Computed values

* chalcopyrite lithium gallium ditelluride (I-42d): an optimally tuned hybrid (PBE-based, with a spin-orbit correction) calculated difference between the minimum direct gap and the fundamental gap with the optimally tuned hybrid functional 0.15 eV
* orthorhombic PtGeSe (Pca21): r2SCAN+rVV10 highest conduction- or valence-band effective mass m* in any direction 0.59 m0
* orthorhombic LiGaTeS (I212121): at 0 K, r2SCAN maximum clamped Pockels coefficient r^S 3.23 pm/V, largest n³r at constant strain 44.9 pm/V, maximum clamped electro-optic figure of merit n³r/ε (ε along the field) 5.09 pm/V
* L12 NbRh3: PBEsol, fully quasi-harmonic mean linear thermal expansion coefficient at room temperature (full QHA, PBEsol) 7.9 ×10⁻⁶ K⁻¹
* rhombohedral Rb3(CO3)F (R3m): r2SCAN+rVV10 crystallographic density Dx 3.80 g cm⁻³, crystal binding energy relative to isolated atoms 4.59 eV atom⁻¹
* orthorhombic LiMg2Pt3Sb3 (Imm2): r2SCAN, from the optical spectrum intraband plasma frequency 6.12 eV
* monoclinic FrUTaO6 (P21): r2SCAN meta-GGA cell volume per atom 17.6 Å^3/atom
* orthorhombic CsAuS (Cmcm): HSE06 hybrid DFT calculated energy band gap 2.75 eV
* hexagonal BaAg2Tl (P63/mmc): r2SCAN meta-GGA cell volume per atom 29.3 Å^3/atom
* shandite-type Pd3Tl2S2: phonons alone in r2SCAN, at 300 K electron MFP at room temperature from r²SCAN 4.1 nm
* KSrBi2O6 (I-42m): r2SCAN meta-GGA optical transmission window width above the lowest-energy plasmon 0.38 eV, width of the spectral range with hyperbolic behavior 0.05 eV, chroma C* 7, lightness index L* 44, CIELAB red–green component -5, yellowness (b*) -4
* tetragonal CaCoGeH (P4/nmm): r2SCAN meta-GGA cell volume per atom 15.0 Å^3/atom
* Ga2SeS (P3m1): HSE06 hybrid DFT calculated minimum direct energy gap 2.06 eV
* triclinic Hg3PoF6 (P1): rev-vdW-DF2 crystallographic density Dx 7.53 g cm⁻³
* PdAlSi (F-43m): r2SCAN meta-GGA formation energy from the elements -0.50 eV atom⁻¹
* rhombohedral butter of antimony (R3c): PBE+D3 magnetic moment 0.00 μB per atom
* cubic Na6H2TeS (Fm-3m): r2SCAN+rVV10 calculated energy band gap 3.54 eV
* monoclinic YCCl (C2/m): GGA-PBE magnetic moment 0.00 μB per atom
* monoclinic Ga2(HPO3)3·4H2O (P21): r2SCAN meta-GGA cell volume per atom 10.1 Å^3/atom; vs measured: volume = 10.00 Å³/atom (293 K, diffraction)
* rhombohedral GeAsTe3 (R-3): r2SCAN+rVV10 calculated Kane energy EP of the lowest direct interband transition 0.98 eV, calculated blueshift of the optical absorption onset from the electronic band gap 0.39 eV
* orthorhombic LiSi2N3 (Cmc21): r2SCAN meta-GGA (remark: with a line 99% as strong at 850 cm⁻¹) strongest IR peak position (770–1250 cm⁻¹) 813 1/cm
* monoclinic scandium thiophosphate (C2/m): HSE06 hybrid DFT calculated energy band gap 2.42 eV
* CsCaAuHg3 (P3m1): GGA-PBEsol phonon contribution to the resistivity at room temperature along the best-conducting axis 30.43 micro-ohm cm, resistivity anisotropy ρ_max/ρ_min 5.04, Ziman resistivity ρe-ph at T = 77 K 9.80 micro-ohm cm, temperature coefficient of the phonon-limited resistivity at room temperature 0.34 % per K, Drude relaxation time at room temperature 7.7 fs, ħω_p (PBEsol) 3.92 eV
* hexagonal ScAuSi (P-6m2): r2SCAN meta-GGA signed distance to the hull of all other phases (positive above) -58 meV per atom, DOS at EF 0.12 per eV per atom
* hexagonal Ta3WS8 (P63/mmc): r2SCAN meta-GGA crystallographic density Dx 6.80 g cm⁻³, signed distance to the hull of all other phases (positive above) 12 meV per atom, crystal binding energy relative to isolated atoms 5.74 eV atom⁻¹, DOS at EF 0.57 per eV per atom
* tetragonal tungsten(VI) oxytetrabromide (I4): a switching path (energies and Berry phases in r2SCAN+D4) intrinsic coercive electric field Ec 3.4 MV/cm
* Sr6GaGe (P-6): r2SCAN meta-GGA magnetic moment 0.00 μB per atom
* monoclinic InTiTaO6 (P21/c): r2SCAN meta-GGA calculated energy band gap 3.64 eV
* monoclinic TlCaF3 (C2/m): a learned potential, harmonic, on a structure that the potential relaxed and DFT didn't minimum optical mode frequency at Γ from a machine-learning force field (MLFF, imaginary modes negative) 36 1/cm, ω_max(Γ) (MLIP, no LO-TO splitting) 380 1/cm, MLIP-predicted frequency of the softest cell-doubling mode (negative for an unstable mode) 17 1/cm, MLIP minimum phonon frequency ω_min (negative if imaginary, otherwise 0) 0 1/cm, upper limit of the phonon spectrum predicted by an ML potential 444 1/cm, mean phonon frequency ⟨ω⟩ (MLIP) 203 1/cm
* trigonal cesium monoxide (P-3m1): r2SCAN meta-GGA r2SCAN high-frequency relative permittivity 4.09
* β-PbO (Pbcm): r2SCAN, of the electrons alone, at long wavelengths linear birefringence 0.173, index of refraction (n) 2.493; vs measured: size of the birefringence = 0.2 (massicot), refractive index = 2.61 (massicot, at 589 nm)
* tetragonal NaDyPb2 (P4/mmm): PBEsol, Reuss's bound at 300 K BR (300 K, PBEsol) 43 GPa